Computed values

1. Am₂CeP₃ (Immm): r²SCAN+rVV10 magnetic moment at the Ce site 0.37 μ_B, magnetic moment at the Am site 6.04 μ_B
2. Ag₂Br₆RbV (P1): r²SCAN+U+rVV10 magnetic moment at the V site 1.88 μ_B
3. Al₂Fe₃ (Fdd2): DFT-r2SCAN magnetic moment at the Al site -0.09 μ_B
4. CoMn₃O₁₆P₄ (Pm): r²SCAN+U magnetic moment at the Co site 2.98 μ_B
5. I₆LiMn₂ (P3̄1m): r²SCAN+U+rVV10 magnetic moment at the Mn site 4.51 μ_B, magnetic moment at the I site -0.05 μ_B
6. BiLa₄NSi (Cmcm): r²SCAN+rVV10 magnetic moment at the Si site -0.03 μ_B
7. FePt8Al2 (C2/m): DFT-r2SCAN magnetic moment at the Fe site 3.45 μ_B
8. K3La2PuS6 (C2/m): r²SCAN+rVV10 magnetic moment at the Pu site 4.74 μ_B
9. Br₈PbTl₂U (P1̄): r²SCAN+U magnetic moment at the U site 1.96 μ_B
10. CuF₉Mn₂ (P3̄m1): r²SCAN+U magnetic moment at the Cu site -0.93 μ_B, magnetic moment at the Mn site 3.08 μ_B
11. Ca₂Ir₂Mn (C2/c): DFT-r2SCAN magnetic moment at the Ir site 0.12 μ_B
12. RbCrSnTe3 (P21/m): r²SCAN+rVV10 magnetic moment at the Cr site 3.21 μ_B
13. quadruple perovskite Cu₃Mn₄O₁₂Th: r²SCAN+U magnetic moment at the Cu site -0.63 μ_B, magnetic moment at the Mn site 3.12 μ_B, magnetic moment at the O site -0.11 μ_B
14. Cd₂HgO₆Pu (P1): r²SCAN+U magnetic moment at the Pu site 2.04 μ_B
15. ZrNi2Rh (P4/mmm): DFT-r2SCAN magnetic moment at the Zr site -0.08 μ_B, magnetic moment at the Ni site 0.35 μ_B, magnetic moment at the Rh site 0.16 μ_B
16. Ca₃EuO₁₂Zr₄ (Pm): DFT-r2SCAN magnetic moment at the Eu site 6.63 μ_B
17. MnO₈P₂Zn₂ (P1̄): r²SCAN+U magnetic moment at the Mn site 4.16 μ_B
18. double perovskite In₂MnNiO₆: r²SCAN+U magnetic moment at the Ni site 1.66 μ_B, magnetic moment at the Mn site 2.73 μ_B; vs observed: ordered moment 2.17 μB (for Ni, 1.5 K, neutron powder diffraction), ordered moment 3 μB (for Mn, 1.5 K, neutron powder diffraction)
19. Br₆CePbTl (P3̄1c): r²SCAN+U magnetic moment at the Ce site 1.01 μ_B
20. S₆Tl₂UV₂ (C2/m): DFT-r2SCAN magnetic moment at the U site 1.63 μ_B, magnetic moment at the V site 1.91 μ_B
21. CuFeRh (I4mm): DFT-r2SCAN magnetic moment at the Fe site 3.30 μ_B, magnetic moment at the Rh site 0.79 μ_B, magnetic moment at the Cu site 0.08 μ_B
22. Cl₆PuTiTl (C2/c): r²SCAN+U+rVV10 magnetic moment at the Pu site 4.79 μ_B, magnetic moment at the Ti site 1.49 μ_B
23. CaCo₃CuO₁₂Sr₃ (Pm): r²SCAN+U magnetic moment at the Cu site -0.22 μ_B
24. AgFeO₃ (R3̄): r²SCAN+U magnetic moment at the Ag site -0.56 μ_B, magnetic moment at the Fe site 3.71 μ_B, magnetic moment at the O site -0.17 μ_B
25. CoFeSb₄ (P2/m): DFT-r2SCAN magnetic moment at the Fe site 1.23 μ_B, magnetic moment at the Co site -0.93 μ_B
26. Pd₂PtRh (P4/mmm): DFT-r2SCAN magnetic moment at the Rh site 1.09 μ_B, magnetic moment at the Pd site 0.48 μ_B, magnetic moment at the Pt site 0.49 μ_B
27. CsMo₂O₈Pu (P3̄m1): DFT-r2SCAN magnetic moment at the Pu site 4.32 μ_B
28. Fe₆V₅Zn (Immm): DFT-r2SCAN magnetic moment at the Zn site -0.03 μ_B
29. F₆RuSr (P1̄): DFT-r2SCAN magnetic moment at the Ru site 1.16 μ_B
30. Pt₂SY₆ (P2₁/c): DFT-r2SCAN magnetic moment at the Pt site 0.03 μ_B
31. C₁₀H₁₀CoN₁₂O₂ (P2₁/c): r²SCAN+rVV10 magnetic moment at the Co site 2.59 μ_B
32. Co₂Zn₁₁ (I4̄3m): DFT-r2SCAN magnetic moment at the Co site 0.87 μ_B